PET-MAD-S 1.6 (machine-learned potential) run on (11-20)-oriented SnPbSTe surface (#160), d_slab = 6.5 Å finished: surface energy σ = 0.41 J/m2
r²SCAN run on (100)-oriented Au2Y3 surface (#127), d_slab = 12.1 Å finished: near-Fermi-level density of states (DOS, window half-width ≈ 0.2 eV) = 1.080 states/eV per atom
r²SCAN run on MnCdCl4 (#12) finished: largest single-site spin moment (m_max) = 4.432 μB
GGA-PBE run on open-framework Si (Si24) finished: a = 3.853 Å, b = 10.75 Å, unit-cell parameter c = 12.75 Å, mass density = 2.120 g/cm^3, mean NN distance = 2.353 Å, shortest distance between non-H atoms = 2.348 Å [experiment: a = 3.815, b = 10.684, c = 12.628 Å (single crystal, 100 K, single-crystal X-ray diffraction, on the paper's own axes), density = 2.163 g/cm³ (Si24)]
rev-vdW-DF2 run on baddeleyite-type TiO2 (P21/c), (100) surface, 4.7 Å film finished: IP = 7.86 eV [experiment: TiO2 (phase not stated): ionisation energy = 7.3 eV]
WC run on HfZrTi2O8 (I-4) finished: computed electronic band gap = 3.20 eV
GGA-PBEsol run on Al2InP2As (#156), neutral phosphorus monovacancy (next to 3 Al and 1 In), supercell of 24 atoms finished: mean outward NN displacement Δr around the defect = -0.145 Å, maximum host-atom displacement = 0.780 Å
revPBE run on ordered Ba0.8Sr0.2, thin (100)-oriented layer, thickness ≈ 11 Å, indexed as {210} in the underlying cubic cell finished: computed electronic band gap = 0.00 eV
PET-OMat-S (machine-learned potential) run on (100)-oriented NiFeSi2 surface (#4), d_slab = 8.9 Å finished: surface energy σ = 1.58 J/m2
PBE+D3(BJ) run on Bi2Te3 (#166) finished: V/N = 33.4 Å3/atom [experiment: volume = 33.87 Å³/atom (diffraction)]
AM05 run on GaAlCO (P3m1), Si substituting for Al, 1 in 9 finished: near-Fermi-level density of states (DOS, window half-width ≈ 0.4 eV) = 0.086 states/eV per atom
GGA-PBEsol run on (100)-oriented FeLiP surface (#129), d_slab = 3.7 Å (remark: doubtful) finished: surface energy σ = 1.79 J/m2
GGA-PBEsol run on (110)-oriented ThGe2 surface (#141), d_slab = 7.1 Å finished: surface energy σ = 1.01 J/m2
GGA-PBE run on VPt3 (Pm-3m), neutral V vacancy, 32-atom cell finished: near-Fermi-level density of states (DOS, window half-width ≈ 0.4 eV) = 1.039 states/eV per atom, spin polarisation of the electronic states near the Fermi level = 52.62 %, net spin magnetization integrated over the cell = 6.478 μB, largest single-site spin moment (m_max) = 1.487 μB
SevenNet-0 (machine-learned potential) run on GaInHgTe4 (#82), cadmium dopant on an indium site, 1 out of 5 finished: substitution energy = 0.10 eV
HSE06@PBE run on chalcopyrite AgGaS2 (I-42d), (110) surface, 4.0 Å film finished: computed minimum direct band gap = 3.754 eV [experiment: bulk AgGaS2 (chalcopyrite, I-42d): band gap = 2.68 eV]
GGA-PBEsol run on Ca3La3CdPb (R-3m) finished: V/N = 31.3 Å3/atom
GGA-PBEsol run on Ga2InSc2N5 (#44) finished: V/N = 10.8 Å3/atom
WC run on (111)-oriented L12 PdNi3 surface (#221), d_slab = 8.4 Å finished: workfunction = 5.05 eV
GGA-PBE run on (100)-oriented PdPtSi2 surface (#31), d_slab = 7.2 Å finished: workfunction = 4.78 eV
PW91 run on RbAsO2 (#57) (remark: doubtful: it includes the strain energy of another functional's geometry) finished: formation energy = -1.51 eV per atom
PBE0@PBE run on AlBN2 (#115) finished: computed largest energy gap near the Fermi level = 5.079 eV, computed E_LUMO − E_HOMO = 5.079 eV
GGA-PBEsol run on (001)-oriented MnP-type NiSi surface (#62), d_slab = 11.0 Å finished: near-Fermi-level density of states (DOS, window half-width ≈ 0.2 eV) = 0.371 states/eV per atom
r²SCAN+SOC run on TiTaSi2 (#65) finished: near-Fermi-level density of states (DOS, window half-width ≈ 0.2 eV) = 0.463 states/eV per atom
LDA run on Si3Ge (Imm2), (010) surface, 19.3 Å film, hydrogen-capped (remark: doubtful: it includes the strain energy of another functional's geometry) finished: excess energy per unit surface area vs. the bulk and free H2 molecules = 0.102 J/m2
r²SCAN+D3(BJ) run on BiSb3S4Br4 (Pm) (remark: doubtful: it includes the strain energy of another functional's geometry) finished: E_mix (ref. SbSBr and BiSBr, both Pnma) = 0.902 meV per atom
PBE0 run on Ga6As3PN2 (#1) (remark: doubtful: it includes the strain energy of another functional's geometry) finished: E_mix (ref. Ga3P2N and Ga3As2N, both Cmc21) = 2.886 meV per atom
GGA-PBE run on (11-20)-oriented L11 CuPt surface (#166), d_slab = 9.6 Å finished: workfunction = 4.85 eV
GGA-PBE run on rutile HfO2, neutral hafnium monovacancy, supercell of 24 atoms finished: mean outward NN displacement Δr around the defect = 0.213 Å, maximum host-atom displacement = 0.477 Å
MACE-MPA-0 (machine-learned potential) run on Be2Cr (P63/mmc) finished: V/N = 8.8 Å3/atom
GGA-PBE run on TaGaSr2O6 (#87), nitrogen dopant on an oxygen site (6-fold site), 1 out of 24 finished: largest single-site spin moment (m_max) = 0.415 μB
GGA-PBE run on (010)-oriented Al3Ga2As2Sb3 surface (#8), d_slab = 6.4 Å finished: surface energy σ = 0.57 J/m2